Calculated properties

Compound, Symmetry, Case, Method, Calculated bandgap [eV], lab value
InAs (indium arsenide), -, "(110) slab, approx. thickness 9 Å, Sb instead of the outermost As", DFT (PBE), 0.7, -
LaYO3 (lanthanum yttrium oxide), "P-3m1, trigonal", -, r2SCAN+D3(BJ)-ATM, 4.4, -
ordered In0.5Al0.5P, "Pmc21, orthorhombic", "(0 1 0)-oriented surface, 6.9 Å thick", DFT (PBEsol), 1.5, "In0.5Al0.5P (alloy, F-43m): smallest direct gap 2.69 eV (film, 5 K)"
rock-salt lead telluride, -, "(0 0 1)-oriented surface, 9.7 Å thick", HSEsol, 1.2, "bulk PbTe (rock salt, Fm-3m): band gap 0.32 eV (300 K)"